DFT results

DFT-r2SCAN run on Ag2Cu2O3 (C222) finished: lattice parameter a = 8.312 Å, unit-cell parameter b = 10.72 Å, cell parameter along the c axis = 8.310 Å
DFT-PBEsol run on NiFe (R3m) finished: lattice parameter a = 2.474 Å, cell parameter along the c axis = 48.92 Å
DFT-r2SCAN run on Co1 Cu2 Pt1 (No. 99), substitutional Ir on the Pt site (Ir(Pt)), 1 of 8 replaced finished: lattice parameter a = 2.685 Å, cell parameter along the c axis = 6.890 Å, average nearest-neighbor distance at the 12-coordinate dopant site = 2.633 Å, ΔV_atom/V_atom = -0.162 %
r2SCAN+D3(BJ) run on alpha-SnO, substitutional Lu on the Sn site (Lu(Sn)), 1 of 16 replaced finished: lattice parameter a = 3.782 Å, cell parameter along the c axis = 4.685 Å, average nearest-neighbor distance at the 4-coordinate dopant site = 2.160 Å, ΔV_atom/V_atom = -2.715 %
DFT-r2SCAN run on cubic Hf3N4 (No. 220), substitutional Zn on the Hf site (Zn(Hf)), 16.7% Zn doping finished: lattice parameter a = 6.693 Å, average nearest-neighbor distance at the 8-coordinate dopant site = 2.379 Å, ΔV_atom/V_atom = -0.698 %
DFT-r2SCAN run on Rb2P3 (Fmmm) finished: lattice parameter a = 9.015 Å, unit-cell parameter b = 9.693 Å, cell parameter along the c axis = 14.72 Å; vs measured: a = 9.01, b = 9.641, c = 14.629 Å (diffraction, on the paper's own axes)
DFT-PBEsol run on Pb8Sn2S5Se5 (P-1), Ga substituting for Sn, 1 in 4 finished: lattice parameter a = 4.205 Å, unit-cell parameter b = 7.291 Å, cell parameter along the c axis = 17.31 Å, average nearest-neighbor distance at the 6-coordinate dopant site = 2.851 Å, ΔV_atom/V_atom = -0.855 %
DFT-r2SCAN run on Ba2 Ca1 Te4 Y1 (No. 10) finished: lattice parameter a = 8.063 Å, unit-cell parameter b = 4.642 Å, cell parameter along the c axis = 8.235 Å
DFT-r2SCAN run on MgCd5Se2Te4 (P3m1), Sb substituting for Te (site 3 of 4), 1 in 12 finished: lattice parameter a = 4.513 Å, cell parameter along the c axis = 22.32 Å, average nearest-neighbor distance at the 4-coordinate dopant site = 2.765 Å, ΔV_atom/V_atom = -0.012 %
DFT-r2SCAN run on CsLiTeCl6 (P312) finished: lattice parameter a = 6.654 Å, cell parameter along the c axis = 7.885 Å, density = 2.637 g/cm³, average nearest-neighbor distance = 2.665 Å, shortest interatomic distance = 2.560 Å
DFT-HSE06 run on O6 Sc2 V1 Zn1 (No. 1) finished: lattice parameter a = 5.146 Å, unit-cell parameter b = 5.195 Å, cell parameter along the c axis = 5.549 Å
DFT-HSE06 run on Ge1 Si5 (No. 187) finished: lattice parameter a = 3.857 Å, cell parameter along the c axis = 19.11 Å
DFT-r2SCAN run on La5 O1 Sn3 (No. 69), substitutional S on the O site (S(O)), 1 of 4 replaced finished: lattice parameter a = 12.29 Å, unit-cell parameter b = 12.28 Å, cell parameter along the c axis = 14.88 Å, average nearest-neighbor distance at the 4-coordinate dopant site = 2.690 Å, ΔV_atom/V_atom = 1.234 %
DFT-r2SCAN run on Mg1 Ni1 O2 (No. 47), substitutional Fe on the Ni site (Fe(Ni)), 1 of 8 replaced finished: lattice parameter a = 2.961 Å, unit-cell parameter b = 2.957 Å, cell parameter along the c axis = 4.189 Å, average nearest-neighbor distance at the 6-coordinate dopant site = 2.115 Å, ΔV_atom/V_atom = 0.703 %
DFT-r2SCAN run on In3 Mo1 Pt12 (No. 123) finished: lattice parameter a = 3.991 Å, cell parameter along the c axis = 16.01 Å
DFT-r2SCAN run on Rh6 Sc5 Zr1 (No. 65) finished: lattice parameter a = 4.518 Å, unit-cell parameter b = 13.56 Å, cell parameter along the c axis = 6.576 Å, density = 7.693 g/cm³, average nearest-neighbor distance = 2.784 Å, shortest interatomic distance = 2.780 Å
DFT-r2SCAN run on Cs1 F6 H1 Pt1 (No. 5) finished: lattice parameter a = 8.024 Å, cell parameter along the c axis = 4.823 Å
r2SCAN+rVV10 run on Cl6 Li2 Os1 (No. 148) finished: lattice parameter a = 6.159 Å, cell parameter along the c axis = 17.05 Å, density = 3.705 g/cm³, average nearest-neighbor distance = 2.380 Å, average interlayer distance d = 5.685 Å
r2SCAN+D3(BJ) run on Nb2MoVS8 (P-6m2), P substituting for S (site 2 of 4), 1 in 24 finished: lattice parameter a = 3.267 Å, cell parameter along the c axis = 24.20 Å, average nearest-neighbor distance at the 3-coordinate dopant site = 2.411 Å, ΔV_atom/V_atom = -0.107 %
DFT-HSE06 run on Ba1 Co1 O7 P2 (No. 2), substitutional Sn on the P site (Sn(P)) (site 2 of 2), 1 of 8 replaced finished: lattice parameter a = 5.327 Å, unit-cell parameter b = 7.357 Å, cell parameter along the c axis = 7.919 Å, average nearest-neighbor distance at the 4-coordinate dopant site = 1.951 Å, ΔV_atom/V_atom = 1.296 %
DFT-r2SCAN run on Bi1 Hf1 Mg1 (No. 139), substitutional Zr on the Hf site (Zr(Hf)), 1 of 10 replaced finished: lattice parameter a = 4.394 Å, cell parameter along the c axis = 15.06 Å, average nearest-neighbor distance at the 12-coordinate dopant site = 3.147 Å, ΔV_atom/V_atom = 0.250 %
DFT-r2SCAN run on Ag1 Ca2 In1 (No. 225), substitutional Pt on the Ag site (Pt(Ag)), 1 of 8 replaced finished: lattice parameter a = 7.505 Å, average nearest-neighbor distance at the 8-coordinate dopant site = 3.141 Å, ΔV_atom/V_atom = -1.317 %
DFT-r2SCAN run on Ba3 O1 Sn1 (No. 74), substitutional S on the O site (S(O)), 1 of 6 replaced finished: lattice parameter a = 7.829 Å, unit-cell parameter b = 11.11 Å, cell parameter along the c axis = 7.885 Å, average nearest-neighbor distance at the 6-coordinate dopant site = 3.003 Å, ΔV_atom/V_atom = 4.690 %
DFT-r2SCAN run on C2 Mo1 Ta1 (No. 164), substitutional Ge on the C site (Ge(C)), 1 of 18 replaced finished: lattice parameter a = 3.058 Å, cell parameter along the c axis = 5.667 Å, average nearest-neighbor distance at the 6-coordinate dopant site = 2.499 Å, ΔV_atom/V_atom = 3.482 %